r2SCAN gives Nb3TiN4 (P-6m2) a D(E) averaged from about 0.2 eV below to about 0.2 eV above EF of 0.326 states/eV per atom.
PBE predicts that MnPd (R-3m) (remark: not the ground state) has a D(E) averaged from about 0.2 eV below to about 0.2 eV above EF of 0.727 states/eV per atom, an average Fermi velocity of 4.780 10⁵ m/s, a spin polarization ratio near the Fermi energy of -53.23 % and a maximum spin magnetic moment on a single atom of 3.666 Bohr magnetons. Measurements on MnPd (CuAuI type, P4/mmm) find an ordered moment of 4.4 μB (for Mn, 298 K, neutron diffraction).
optB88-vdW predicts that ReSTe (No. 160) has a D(E) averaged from about 0.2 eV below to about 0.2 eV above EF of 0.875 states/eV per atom and an average Fermi velocity of 2.676 10⁵ m/s.
PBE gives CoHf2Pt3Si4 (No. 21) (keeping the Hf2CoNi3Si4 lattice) a D(E) averaged from about 0.2 eV below to about 0.2 eV above EF of 0.498 states/eV per atom, a spin polarization ratio near the Fermi energy of 5.50 % and a maximum spin magnetic moment on a single atom of 0.372 Bohr magnetons.
PBE predicts that LaMg2Mn (No. 123) has a D(E) averaged from about 0.2 eV below to about 0.2 eV above EF of 0.977 states/eV per atom, an average Fermi velocity of 3.464 10⁵ m/s, a spin polarization ratio near the Fermi energy of -11.84 % and a maximum spin magnetic moment on a single atom of 3.597 Bohr magnetons.
PBEsol+D3(BJ) gives BiBrZn2 (No. 160) a D(E) averaged from about 0.2 eV below to about 0.2 eV above EF of 0.167 states/eV per atom.
LDA gives a 2D slab of FeSe (uniaxial strain εxx = -2%, x ∥ shortest lattice vector) (remark: doubtful) a D(E) averaged from about 0.2 eV below to about 0.2 eV above EF of 0.674 states/eV per atom, an E_strain of 2.179 meV atom⁻¹ and a 2D uniaxial stress σ (positive in tension) of -1.143 N/m.
r2SCAN gives CN2Nb2W (No. 107) a D(E) averaged from about 0.2 eV below to about 0.2 eV above EF of 0.391 states/eV per atom.
LDA (VWN) gives Ag a D(E) averaged from about 0.2 eV below to about 0.2 eV above EF of 0.276 states/eV per atom and an average Fermi velocity of 13.87 10⁵ m/s.
PBE gives RuCo3 (Cmmm) a D(E) averaged from about 0.2 eV below to about 0.2 eV above EF of 1.566 states/eV per atom, an average Fermi velocity of 2.640 10⁵ m/s, a spin polarization ratio near the Fermi energy of -28.35 % and a maximum spin magnetic moment on a single atom of 1.700 Bohr magnetons.
SCAN gives CuPt3 (No. 47) (-1.2% strain applied along the [001] axis) a D(E) averaged from about 0.2 eV below to about 0.2 eV above EF of 1.230 states/eV per atom and an average Fermi velocity of 2.963 10⁵ m/s.
RPBE predicts that AsAuBr6Cs2 (No. 225) (keeping the Cs2AuAsCl6 lattice) has a D(E) averaged from about 0.2 eV below to about 0.2 eV above EF of 0.112 states/eV per atom.
PBEsol predicts that hcp K (No. 194) has a D(E) averaged from about 0.2 eV below to about 0.2 eV above EF of 0.738 states/eV per atom, a Voigt–Reuss–Hill shear modulus of 1.44 GPa, a polycrystalline Young's modulus (Hill) of 3.82 GPa, an elastic constant C11 of 6.20 GPa, an elastic constant C12 of 3.57 GPa and an elastic constant C13 of 1.70 GPa. In experiments on K (Im-3m), the shear modulus is 0.9 GPa (Voigt-Reuss-Hill average of measured elastic constants) and the Young's modulus is 3.4 GPa.
LAK gives LaLi6Sc (R-3m) a D(E) averaged from about 0.2 eV below to about 0.2 eV above EF of 1.086 states/eV per atom.
revPBE predicts that NTi (+0.75% strain applied along the [111] axis) has a D(E) averaged from about 0.2 eV below to about 0.2 eV above EF of 0.410 states/eV per atom and an average Fermi velocity of 7.179 10⁵ m/s.
revPBE gives AgAl4 (No. 187) (ε_biax = -2% in the (11-20) plane) a D(E) averaged from about 0.2 eV below to about 0.2 eV above EF of 0.371 states/eV per atom.
r2SCAN+rVV10 gives TiYAl2O6 (P4/mmm) a D(E) averaged from about 0.2 eV below to about 0.2 eV above EF of 0.248 states/eV per atom, a spin polarization ratio near the Fermi energy of 100 % and a maximum spin magnetic moment on a single atom of 1.034 Bohr magnetons.
r2SCAN gives Mn3Ga (Pm) (+0.75% biaxial strain in the (001) plane) a D(E) averaged from about 0.2 eV below to about 0.2 eV above EF of 0.802 states/eV per atom and a maximum spin magnetic moment on a single atom of 3.107 Bohr magnetons. Measurements on unstrained Mn3Ga (I4/mmm) find an ordered moment of 3 μB (powder, for Mn, neutron diffraction).
PBE+D3(BJ) gives HfSe4V (No. 10) a D(E) averaged from about 0.2 eV below to about 0.2 eV above EF of 0.454 states/eV per atom, a spin polarization ratio near the Fermi energy of 70.90 %, a maximum spin magnetic moment on a single atom of 1.235 Bohr magnetons, a Drude plasma energy ħω_p averaged over directions of 2.241 eV and a directionally averaged resistivity–mean free path product of 36.98 10⁻¹⁶ Ω m².
PBE+D3(BJ) predicts that Al4Ba (No. 139) (pressurized to 2 GPa) has a D(E) averaged from about 0.2 eV below to about 0.2 eV above EF of 0.239 states/eV per atom.
PW91 predicts that CHf2N2Ti (No. 107) (+1% biaxial strain in (001), no Poisson relaxation) has a D(E) averaged from about 0.2 eV below to about 0.2 eV above EF of 0.329 states/eV per atom.
LDA predicts that Al4CoNiPt2 (No. 6) has a D(E) averaged from about 0.2 eV below to about 0.2 eV above EF of 0.420 states/eV per atom.
PBE predicts that YP (Fm-3m) has a D(E) averaged from about 0.2 eV below to about 0.2 eV above EF of 0.108 states/eV per atom, a Voigt–Reuss–Hill shear modulus of 61.04 GPa, a polycrystalline Young's modulus (Hill) of 148.8 GPa, an elastic constant C11 of 204.9 GPa, an elastic constant C12 of 29.88 GPa and an elastic constant C44 of 47.79 GPa.
revTPSS gives ordered Hf0.25Ti0.75N (No. 65) (ε_biax = -1% in the (001) plane) a D(E) averaged from about 0.2 eV below to about 0.2 eV above EF of 0.400 states/eV per atom.
revPBE predicts that CoNiO2 (No. 166) (remark: doubtful) has a D(E) averaged from about 0.2 eV below to about 0.2 eV above EF of 0.390 states/eV per atom and an average Fermi velocity of 2.512 10⁵ m/s.
PBEsol gives Ta2V3CN4 (Cm) (on the lattice of Ta2Nb3CN4) a D(E) averaged from about 0.2 eV below to about 0.2 eV above EF of 0.519 states/eV per atom.
PBE+D3(BJ) predicts that CuSe (P4/nmm) (-2.25% uniaxial strain along [100], other dimensions held) has a D(E) averaged from about 0.2 eV below to about 0.2 eV above EF of 0.657 states/eV per atom, an average Fermi velocity of 4.879 10⁵ m/s, an E_strain of 2.747 meV atom⁻¹ and a tension-positive uniaxial stress of -1.922 GPa.
optB86b-vdW predicts that CoRuTa2 (No. 123) (remark: not the ground state) has a D(E) averaged from about 0.2 eV below to about 0.2 eV above EF of 1.167 states/eV per atom, an average Fermi velocity of 2.774 10⁵ m/s, a spin polarization ratio near the Fermi energy of -13.96 % and a maximum spin magnetic moment on a single atom of 0.846 Bohr magnetons.
PBEsol gives ordered W0.75Mo0.25 (No. 10) (+1.5% strain applied along the [100] axis) a D(E) averaged from about 0.2 eV below to about 0.2 eV above EF of 0.493 states/eV per atom and a tension-positive uniaxial stress of 5.292 GPa.
PBEsol gives FeLaNaO6Ta (No. 216) a D(E) averaged from about 0.2 eV below to about 0.2 eV above EF of 0.324 states/eV per atom and a maximum spin magnetic moment on a single atom of 3.483 Bohr magnetons.
r2SCAN gives a 2D slab of Se4SnTi (remark: doubtful) a D(E) averaged from about 0.2 eV below to about 0.2 eV above EF of 0.177 states/eV per atom.
LDA predicts that PdPtSi (No. 6) has a D(E) averaged from about 0.2 eV below to about 0.2 eV above EF of 0.197 states/eV per atom.